{"compound": "In2S5Ti", "space_group": "C2/m", "method": "r2SCAN+rVV10", "bulk modulus B0 [GPa]": 44}
{"compound": "Li2UP2", "space_group": "P-3m1", "method": "r2SCAN+rVV10", "bulk modulus B0 [GPa]": 62}
{"compound": "Sr3WO6", "space_group": "Pnma", "method": "r2SCAN+U", "bulk modulus B0 [GPa]": 102}
{"compound": "Bi3Li3PbTe7", "space_group": "R3", "method": "r²SCAN", "bulk modulus B0 [GPa]": 26}
{"compound": "Ba2RuC18H18Cl6", "space_group": "P-3", "method": "r2SCAN+rVV10", "bulk modulus B0 [GPa]": 46}
{"compound": "In4GeTe5", "space_group": "I4/m", "method": "r2SCAN+rVV10", "bulk modulus B0 [GPa]": 50}
{"compound": "LiNi12O13", "space_group": "R-3", "method": "r²SCAN", "bulk modulus B0 [GPa]": 208}
{"compound": "O7TiV2", "space_group": "Pa-3", "method": "r²SCAN", "bulk modulus B0 [GPa]": 68}
{"compound": "beta1-NiZn", "space_group": "P4/mmm", "method": "r²SCAN", "bulk modulus B0 [GPa]": 171}
{"compound": "BS", "space_group": "P2/m", "method": "r²SCAN", "bulk modulus B0 [GPa]": 70, "experiment": "BS (rhombohedral r-BS, R-3m): bulk modulus 42.2 GPa (powder, 300 K, synchrotron X-ray diffraction in diamond anvil cell)"}
{"compound": "Hf19N18", "space_group": "R-3", "method": "r²SCAN", "bulk modulus B0 [GPa]": 271}
{"compound": "Al3Ge3Y", "space_group": "R-3", "method": "r²SCAN", "bulk modulus B0 [GPa]": 67}
{"compound": "MgNb5Sb2", "space_group": "P-4m2", "method": "r2SCAN+rVV10", "bulk modulus B0 [GPa]": 154}
{"compound": "O7Sn11Ti3", "space_group": "P21", "method": "r²SCAN", "bulk modulus B0 [GPa]": 54}
{"compound": "Ag2BInS4", "space_group": "I-4", "method": "r²SCAN", "bulk modulus B0 [GPa]": 74}
{"compound": "Al2BiO12RbTi2Y2", "space_group": "Cm", "method": "r²SCAN", "bulk modulus B0 [GPa]": 150}
{"compound": "Ba16GeO17", "space_group": "P1", "method": "r2SCAN+rVV10", "bulk modulus B0 [GPa]": 69}
{"compound": "ordered Cd0.5Zn0.5Te", "space_group": "I-42d", "method": "r2SCAN+rVV10", "bulk modulus B0 [GPa]": 47}
{"compound": "Bi2Te3Y2", "space_group": "R-3m", "method": "r2SCAN+D4", "bulk modulus B0 [GPa]": 22}
{"compound": "O2TeTi2", "space_group": "C2", "method": "r2SCAN+U", "bulk modulus B0 [GPa]": 123}
{"compound": "Rb3Cu5Se5", "space_group": "C2221", "method": "GGA-PBEsol", "bulk modulus B0 [GPa]": 30}
{"compound": "Zr2Mo", "space_group": "P-3m1", "method": "r2SCAN+D4", "bulk modulus B0 [GPa]": 127}
{"compound": "N3Re4V", "space_group": "P-6m2", "method": "r²SCAN", "bulk modulus B0 [GPa]": 406}
{"compound": "Ni2S6Zr3", "space_group": "R3", "method": "r2SCAN+rVV10", "bulk modulus B0 [GPa]": 94}
{"compound": "Rb2UWSb2O12", "space_group": "P2", "method": "r²SCAN", "bulk modulus B0 [GPa]": 50}
{"compound": "LaTe4Th3", "space_group": "P4/mmm", "method": "r2SCAN+rVV10", "bulk modulus B0 [GPa]": 79}
{"compound": "Ba2O8Si3", "space_group": "P21", "method": "r²SCAN", "bulk modulus B0 [GPa]": 63}
{"compound": "AlLiO2", "space_group": "Pnma", "method": "r2SCAN+rVV10", "bulk modulus B0 [GPa]": 186}
{"compound": "Ag3Ge2P6Sn3", "space_group": "I-43m", "method": "r2SCAN+rVV10", "bulk modulus B0 [GPa]": 66}
{"compound": "Bi2La5O12", "space_group": "C2/m", "method": "r²SCAN", "bulk modulus B0 [GPa]": 121}
{"compound": "C2Hf2PSbTa2", "space_group": "P-6m2", "method": "GGA-PBEsol", "bulk modulus B0 [GPa]": 198}
{"compound": "ScHfN2", "space_group": "I41/amd", "method": "r²SCAN", "bulk modulus B0 [GPa]": 249}